Computed values

Crystal & Space group & System & Functional & Remark & Result & observed \\
\hline
(10-10)-oriented delta-AuSn surface & P6_3/mmc & t_film = 7.5 Å & DFT-PBEsol & - & DOS near E_F (about ±0.2 eV) 0.537 states/eV per atom & - \\
Sc3In2GaN6 & C2/m & - & PET-OMAD-S (machine-learned potential) & - & shear sound speed (polycrystalline) 4.041 km s⁻¹; Debye temperature derived from elastic moduli 596.3 K & - \\
ZrP2S6 & P4_2/m & - & DFT-PBE & - & formation energy per atom -0.69 eV/atom & - \\
(001)-oriented ScGaO3 surface & Pnma & t_film = 10.0 Å & DFT-PBEsol & - & E_surf 1.57 J/m² & - \\
TaSiC2 & P3m1 & ε_biaxial = +4.5%, strain plane (0001) in the ordered-cell basis & DFT-PBEsol & - & DOS near E_F (about ±0.4 eV) 0.411 states/eV per atom & - \\
Ti4CdAlC2 & P-6m2 & - & PET-OMat-S (machine-learned potential) & - & lowest ω_opt(Γ) (< 0 if imaginary) 67.24 1/cm & - \\
(100)-oriented titania-B surface & - & t_film = 11.7 Å & DFT-PBEsol & doubtful: it includes the strain energy of another functional's geometry & E_surf 0.79 J/m² & TiO2 (rutile, P42/mnm): mean surface energy 2.2 J/m² (calorimetry) \\
(11-20)-oriented CuPt-ordered GaAlAs2 surface & - & t_film = 6.0 Å & DFT (LDA) & - & E_vac − E_CBM 5.18 eV & - \\
zinc-blende gallium(III) arsenide & F-43m & - & DFT-PBEsol & - & isotropic aggregate V_P 4.885 km s⁻¹; shear sound speed (polycrystalline) 2.847 km s⁻¹; Debye temperature derived from elastic moduli 332.1 K & longitudinal speed of sound 5.24 km/s, transverse speed of sound 3.35 km/s (300 K), Debye temperature 344 K (zincblende, 300 K) \\
Ga3AsSb2 & P3m1 & neutral point defect Sb_{i}, 24-atom supercell, referenced to the pure elements & DFT-PBE & - & defect formation energy 2.88 eV & - \\
(11-20)-oriented Ga5PAs4 surface & R3m & t_film = 4.0 Å & DFT (LDA) & - & ionization potential (IP) 5.46 eV & - \\
TiSn3S3Se5 & P3m1 & Ga substituting for Sn (site 1 of 3), 1 in 9 & PET-OMat-S+D3(BJ) (machine-learned potential) & - & substitution energy 0.45 eV & - \\
SnZnSe2 & R3m & - & PBE+D3(BJ) & - & lattice parameter a 3.984 Å; unit-cell parameter c 23.47 Å & - \\
Ga2TeSe & R3m & isolated sheet, N = 3 layers & DFT-r2SCAN & - & computed minimum direct band gap 0.947 eV & GaTe0.5Se0.5 (alloy, monoclinic, C2/m): band gap 1.8 eV (nanostructure, photoluminescence) \\
CuAlCr4S8 & F-43m & neutral point defect C_{i}, 28-atom supercell, referenced to the pure elements & MACE-MPA-0 (machine-learned potential) & - & defect formation energy 3.34 eV & - \\
rock-salt lead(II) selenide & - & neutral point defect Pb_{Se}, lead-rich, 32 atoms/cell & DFT-PBEsol & doubtful: it includes the strain energy of another functional's geometry & defect formation energy 1.45 eV & - \\
bismuth(III) arsenate (BiAsO4) & I4_1/a & neutral point defect V_{Bi}, 24-atom supercell, referenced to the pure elements & SevenNet-l3i5+D3(BJ) (machine-learned potential) & - & defect formation energy 8.13 eV & - \\
antimony tritelluride (Sb2Te3) & R-3m & isolated sheet, 1 ML & HSE06+D3(BJ) & - & computed minimum direct band gap 1.119 eV & - \\
(0001)-oriented Ti3Se4 surface & P6_3/m & t_film = 5.3 Å & DFT-PBE & - & mean nearest-neighbour (NN) spacing 2.498 Å; extent of the slab's atomic coordinates along the surface normal 4.358 Å; minimum interatomic distance 2.450 Å & - \\
Ga5AlN3As3 & Pm & - & PET-MAD-S 1.6 (machine-learned potential) & - & polycrystalline shear modulus in the Voigt-Reuss-Hill approximation 56.73 GPa; VRH Young's modulus 144.5 GPa; frequency of the highest optical mode at Γ in the computed cell 538.3 1/cm; ν_H 0.274; empirical-model Hv 8.565 GPa; isotropic aggregate V_P 5.786 km s⁻¹ & - \\
Ta2O5 & - & (010) film, about 13 Å thick, with S for the outermost O & DFT (LDA) & doubtful & DOS near E_F (about ±0.2 eV) 0.292 states/eV per atom & - \\
CrCl3 & - & sheet & DFT-r2SCAN & - & E_vac − E_CBM 4.88 eV & - \\
beta-Ge3N4 & P63/m & (0001) surface, 4.7 Å film & DFT (LDA) & doubtful: it includes the strain energy of another functional's geometry & E_surf 2.43 J/m² & - \\
Y3Ag3Pb2Si & P-62m & - & PET-MAD-S 1.6 (machine-learned potential) & - & Debye temperature derived from elastic moduli 261.4 K & - \\